First-principles data

Q: What does DFT (r2SCAN) give for PbSnAu2Ag2O4 (space group C2)?
A: The volume is 17 Å³ per atom.

Task: estimate the DFT (r2SCAN) result for Ba2LuPO6 (space group Fm-3m) (-0.8% biaxial strain in the (001) plane).
Answer: volume 12 Å³ per atom

Q: What does SOGGA11 give for GaBaLiSb2 (space group I-4m2)?
A: The volume is 28 Å³ per atom.

Task: estimate the DFT-LDA result for Al5Ga2As4Sb3 (space group R3m).
Answer: volume 25 Å³ per atom

Experiment gives ZrSi (Cmcm) a volume of 17.49 Å³/atom (diffraction).
Task: estimate the MS2 result for ZrSi (space group Fm-3m).
Answer: volume 20 Å³ per atom

Q: What does SCAN give for Ru2AgNi (space group P4mm)?
A: The volume is 13 Å³ per atom.

Q: What does DFT (PBEsol) give for K2TeBr4I2 (space group I4/m) (+3% (001) biaxial strain)?
A: The volume is 37 Å³ per atom.

Task: estimate the MS2 result for AlInPAs (space group R3m) (+0.5% (0001) biaxial strain).
Answer: volume 24 Å³ per atom

Task: estimate the DFT (r2SCAN) result for CuPtMg4 (space group I422).
Answer: volume 18 Å³ per atom

In experiments on BaSi2 (P-3m1), the volume is 25.20 Å³/atom (diffraction).
Q: What does DFT (PBEsol) give for trigonal BaSi2?
A: The volume is 24 Å³ per atom.

Task: estimate the DFT (r2SCAN) result for Ir2NiMn3Hf6 (space group Immm).
Answer: volume 16 Å³ per atom

Q: What does r²SCAN+SOC give for Au4PdSn3 (space group Pmm2)?
A: The volume is 21 Å³ per atom.